Simulation summary

| formula | space group | expt. | theory | bulk modulus [GPa] |
|---|---|---|---|---|
| tetragonal LaScGe | I4/mmm, tetragonal | - | PBEsol | 63 |
| orthorhombic NdNiGe₃ | Cmmm, orthorhombic | - | r²SCAN+rVV10 | 107 |
| Y6Co2Ga | Immm | - | r2SCAN | 53 |
| rhombohedral MgTe₆O₁₃ | R-3, rhombohedral | - | r2SCAN | 47 |
| cristobalite-type BPO₄ | - | bulk modulus 56 GPa (powder, high-pressure X-ray diffraction) | r²SCAN+rVV10 | 67 |
| tetragonal AgAl₃As₂Te₂ | P-4m2, tetragonal | - | r²SCAN+rVV10 | 62 |
| rhombohedral Th₃N₄ | R-3m, rhombohedral | - | r2SCAN | 155 |
| orthorhombic Ti₃GeN | Cmcm, orthorhombic | - | r2SCAN | 180 |
| β-AgGaO₂ | - | AgGaO2 (delafossite, R-3m): bulk modulus 172 GPa (powder, high-pressure X-ray diffraction) | r²SCAN+rVV10 | 93 |
| cubic Hf₂Co | Fd-3m, cubic | - | LDA | 152 |
| Rb2Pb2Te3 | C2/c | - | r²SCAN+rVV10 | 22 |
| monoclinic NaCu(SO₄)F | C2/c, monoclinic | - | r²SCAN+U | 58 |
| monoclinic KTaOCl₄ | C2, monoclinic | - | r2SCAN | 15 |
| cubic Li₅Hf₃Se₈ | P4₃32, cubic | - | r²SCAN+rVV10 | 51 |
| YMn6Ge6 | P6/mmm | - | r2SCAN | 133 |
| trigonal TiTa₂C₃ | P-3m1, trigonal | - | r2SCAN | 310 |
| Al2O3 | R-3 | Al2O3 (phase not stated): bulk modulus 263 GPa | r2SCAN | 237 |
| Ti4AgC3 | P63/mmc | - | r2SCAN | 168 |
| orthorhombic LaScO₃ | Imma, orthorhombic | - | r²SCAN+rVV10 | 168 |
| hexagonal Y₃FeAl₃Si₂ | P-62m, hexagonal | - | PBEsol | 100 |
| monoclinic Ti₅CO₂N₂ | C2/m, monoclinic | - | r2SCAN | 256 |
| monoclinic Zn₂TiON₂ | P2₁, monoclinic | - | r2SCAN | 155 |
| hexagonal Mg₂Mn₃O₈ | P6₃mc, hexagonal | - | r²SCAN+U | 158 |
| Mg2SeS | P-4m2 | - | r²SCAN+rVV10 | 56 |
| orthorhombic Ba₂SeO₅ | Fmm2, orthorhombic | - | r2SCAN | 40 |
| trigonal La₂GdO₃ | P-3m1, trigonal | - | r2SCAN | 135 |
| LiCaAs | Pnma | - | r2SCAN | 46 |
| rhombohedral Cs₃Au₃As₂ | R-3m, rhombohedral | - | r2SCAN | 20 |
| monoclinic ordered Mg₀.₅Hg₀.₅F₂ | P2₁/c, monoclinic | - | r²SCAN+rVV10 | 88 |
| orthorhombic SrCa₃Pt | Cmmm, orthorhombic | - | r2SCAN | 24 |
| rhombohedral C₆H₁₂PN₃ | R3m, rhombohedral | - | r2SCAN | 8 |
| orthorhombic Mg₂VO₃ | Immm, orthorhombic | - | r²SCAN+U+rVV10 | 177 |